Simulation summary

crystal, space group, system, method, remark, highest zone-center phonon frequency [cm⁻¹], observed
ordered Zn0.5Hg0.5Se0.5Te0.5, P3m1, -, PET-MAD-S 1.6 (machine-learned potential), without LO-TO splitting, 223, -
In3AlP2Sb2, Cm, -, SevenNet-0 (machine-learned potential), without LO-TO splitting, 375, -
Al5Ag, Pmma, -, PET-OMat-S (machine-learned potential), without LO-TO splitting, 325, -
Mn3Co, I4/mmm, -, PET-OMat-S (machine-learned potential), without LO-TO splitting, 260, -
Ta3Ni5, Cmmm, -, PET-OMat-S (machine-learned potential), without LO-TO splitting, 229, -
Li3AgI4, Amm2, -, PBEsol, without LO-TO splitting, 328, -
21H-silicon carbide, -, +3% biaxial (0001) strain at constant perpendicular cell length, r2SCAN, without LO-TO splitting, 938, "unstrained SiC (3-layer polytype, F-43m): highest zone-centre phonon = 795 cm⁻¹ (Raman)"
C6H17SbN2O5, P-1, -, MACE-MPA-0+D3(BJ) (machine-learned potential), without LO-TO splitting, 3249, -
Ti5VC6, C2/m, -, SevenNet-0 (machine-learned potential), without LO-TO splitting, 702, -
Zr3Pd4As4, I-42m, -, PET-MAD-S 1.6 (machine-learned potential), without LO-TO splitting, 230, -
Ta7Ir, Im-3m, -, PET-OMat-S (machine-learned potential), without LO-TO splitting, 182, -
ordered InP0.5Sb0.5, P-4m2, -, MACE-MPA-0 (machine-learned potential), without LO-TO splitting, 189, -